Calculated properties

We ran LAK on InWO₃ (Pm3̄m) (initial space group: Pm-3m) and found that its calculated bandgap energy is 0.00 eV. We ran MACE-MPA-0 (machine-learned potential) on CaB6 (Pm-3m) and found that its cell volume per atom is 10.1 A^3/atom. Experiment gives it a volume of 10.17 Å³/atom (diffraction). We ran PBE on Hf2ZrAl (Pmm2) and found that its mean density of states in a window of roughly ±0.2 eV centred on E_F is 0.902 states/eV per atom and its average Fermi velocity is 2.588 10⁵ m/s. We ran LDA on GeSb₂Te₄ (I4̄m2) (external pressure of 4 GPa) and found that its calculated bandgap energy is 0.00 eV. When YScInN3 (Imm2) is calculated with MACE-MPA-0+D3(BJ) (machine-learned potential) (remark: without LO-TO splitting), the highest-frequency Γ mode without LO–TO splitting is 527 1/cm. We ran rigid-ion Morse (force field) on Mg₂SiO₄ (P3̄m1) (+2% [0001] uniaxial strain) and found that its cell volume per atom is 10.9 A^3/atom. Measurements on unstrained Mg2SiO4 (Pnma) find a volume of 10.37 Å³/atom (295 K, diffraction). When Nb₂O₅ (I4/mmm) is calculated with PBE (remark: doubtful: it includes the strain energy of another functional's geometry), the enthalpy of formation is -2.60 eV/atom. In experiments on Nb2O5 (phase not stated), the formation enthalpy is -1900.8 kJ/mol (298 K). We ran r2SCAN on a sheet of NbSe2 (remark: without LO-TO splitting) and found that its highest-frequency Γ mode without LO–TO splitting is 295 1/cm. We ran PBE+U on Ag₅Cr₂Ni₅O₁₂ (C2) and found that its unit cell dimension a is 5.274 Å, its lattice parameter b is 9.728 Å, its length of lattice vector c is 10.69 Å and its conventional-cell β is 102.1 deg. We ran PBEsol on NiCu₇ (Fm3̄m) (+2% (001) biaxial strain) and found that its cell volume per atom is 11.3 A^3/atom. We ran LDA (VWN) on bcc Tc (remark: doubtful: it includes the strain energy of another functional's geometry) and found that its energy relative to fcc is 202.7 meV atom⁻¹. We ran PET-OMat-S (machine-learned potential) on KBiHf₂O₆ (Pmm2) (remark: without LO-TO splitting) and found that its highest-frequency Γ mode without LO–TO splitting is 736 1/cm. When ordered InSe₀.₇₅S₀.₂₅ (P3m1) is calculated with MACE-MPA-0+D3(BJ) (machine-learned potential), the lowest zone-center optical phonon frequency (negative if imaginary) is 17.56 1/cm. We ran EAM (force field) on FePtCo (P3m1) and found that its elastic stiffness constant C44 is 43.97 GPa, its Voigt-Reuss-Hill Poisson ratio ν_VRH is 0.374, its isotropic aggregate V_P is 4.158 km s⁻¹, its polycrystalline transverse sound velocity is 1.862 km s⁻¹ and its elastic-constant Debye temperature T_D is 271.0 K. When BiRuO₃ (P4mm) is calculated with PW91, the mean density of states in a window of roughly ±0.4 eV centred on E_F is 0.540 states/eV per atom. When GaN (P63/mmc) is calculated with PET-OMAD-S (machine-learned potential) (remark: doubtful: it includes the strain energy of another functional's geometry), the enthalpy of formation is -0.17 eV/atom. Experimentally, GaN (P63mc) has a formation enthalpy of -160 kJ/mol (298 K, thermochemical tables). When Ti2Si3C5 (P3m1) (on the lattice of Hf2Si3C5) is calculated with PBEsol, the harmonic mean of the directional hole effective masses is 0.716 m₀. When PtAl2 (I4/mmm) (-3% biaxial strain in the (001) plane) is calculated with PET-OMat-S (machine-learned potential) (remark: without LO-TO splitting), the highest-frequency Γ mode without LO–TO splitting is 419 1/cm. We ran PBEsol on cubic Rb₂SiF₆ (-0.5% [001] uniaxial strain) (remark: doubtful) and found that its harmonic mean of the directional hole effective masses is 8.015 m₀. When NbTlAlAs₂ (P4̄m2) is calculated with PBE, the calculated bandgap energy is 0.00 eV. When KNa₄AuSb₂ (R3̄m) is calculated with SevenNet-0+D3(BJ) (machine-learned potential), the VRH shear modulus G is 5.84 GPa, the E_VRH is 16.14 GPa, the elastic stiffness constant C11 is 42.18 GPa, the elastic stiffness constant C12 is 21.91 GPa, the elastic stiffness constant C13 is 14.61 GPa and the elastic stiffness constant C33 is 26.33 GPa. When beta-Co (external pressure of 10 GPa) is calculated with PBEsol, the net magnetic moment μ is 1.60 μB per atom. As measured, Co (Fm-3m) at ambient pressure has a net moment of 1.75 μB/atom (extrapolated to 0 K, by extrapolation from cubic alloys). We ran PBE on TiO₂ (P3₂21) and found that its VRH shear modulus G is 14.80 GPa, its E_VRH is 41.64 GPa, its elastic stiffness constant C11 is 96.68 GPa, its elastic stiffness constant C12 is 56.71 GPa and its elastic stiffness constant C13 is 65.61 GPa. In the lab, TiO2 (phase not stated) shows a Young's modulus of 288 GPa (polycrystal, 298 K). In the lab, TiO2 (rutile, P42/mnm) shows a shear modulus of 112.44 GPa (single crystal, 298 K, Hill average from single-crystal constants, ultrasonic pulse). When TaWCO (P3m1) (fixed TaWCN cell) is calculated with PBE, the calculated bandgap energy is 0.00 eV. When vacancy-ordered double perovskite K₂PtBr₆ (+1.5% (001) biaxial strain) is calculated with SevenNet-l3i5 (machine-learned potential), the cell volume per atom is 32.9 A^3/atom. When unstrained K2PtBr6 (Fm-3m) is measured, the volume is 30.80 Å³/atom (diffraction). When ordered Mg₀.₅Zn₀.₅O (Cm) is calculated with PBEsol, the cell volume per atom is 11.9 A^3/atom. We ran PBEsol on ordered InP₀.₂₅As₀.₇₅ (Pmm2) and found that its enthalpy of formation is -0.19 eV/atom. When Mg₃CdZn₂S₆ (Pm) is calculated with PBE, the enthalpy of formation is -1.07 eV/atom. When bcc Sn (Im3̄m) (external pressure of 0.5 GPa) is calculated with MACE-MPA-0 (machine-learned potential), the elastic stiffness constant C11 is 49.36 GPa, the elastic stiffness constant C12 is 55.00 GPa and the elastic stiffness constant C44 is 17.65 GPa. We ran PBEsol on Mg₃FeSi₂O₈ (Pmc2₁) (+2.25% [010] uniaxial strain, lateral dimensions fixed) and found that its max. atomic spin moment m_s is 3.575 Bohr magnetons, its strain energy is 4.412 meV atom⁻¹ and its uniaxial normal stress (compression negative) is 6.347 GPa. We ran r2SCAN on In2GaBi3 (Imm2) (remark: doubtful) and found that its mean density of states in a window of roughly ±0.2 eV centred on E_F is 0.056 states/eV per atom. We ran AM05 on MnCoTe₂ (Pmma) and found that its mean density of states in a window of roughly ±0.2 eV centred on E_F is 0.903 states/eV per atom, its spin polarisation in the vicinity of the Fermi level is -0.14 % and its max. atomic spin moment m_s is 2.806 Bohr magnetons.